DFT results

When 51R-SiC (+1.5% uniaxial strain along [0001]) is calculated with r2SCAN, the V/N is 10.5 A^3/atom. In the lab, unstrained SiC (51-layer polytype, R3m) shows a volume of 10.34 Å³/atom (diffraction).
We ran MACE-MPA-0 (machine-learned potential) on ScInN2 [P3m1] and found that its V/N is 15.1 A^3/atom.
When TiZrHf2S8 [P-42m] (at 7.5 GPa) is calculated with MACE-MPA-0 (machine-learned potential), the V/N is 18.9 A^3/atom.
We ran SevenNet-0 (machine-learned potential) on Zn4CdO5 [I-4m2] and found that its V/N is 13.2 A^3/atom.
When Sn2CaBaO6 [I-42m] is calculated with r2SCAN, the V/N is 13.3 A^3/atom.
When Sb2GaAs3 [Imm2] is calculated with PBEsol, the V/N is 23.4 A^3/atom.
We ran PBE on Ti2SrBaO6 [Cm] (-3% biaxial strain in the (001) plane) and found that its V/N is 13.0 A^3/atom.
We ran MACE-MPA-0 (machine-learned potential) on Mg3STe2 [P-3m1] and found that its V/N is 23.6 A^3/atom.
We ran r²SCAN+D3(BJ) on antifluorite Li2Te and found that its V/N is 22.4 A^3/atom. In experiments on it, the volume is 22.93 Å³/atom (diffraction).
We ran MACE-MPA-0 (machine-learned potential) on AgAu3Pd4 [C2/m] and found that its V/N is 16.6 A^3/atom.
When Cd5STe4 [R3m] is calculated with LDA, the V/N is 31.2 A^3/atom.
We ran PBE+D3(BJ) on Re2Mo2S7Se [P3m1] and found that its V/N is 17.3 A^3/atom.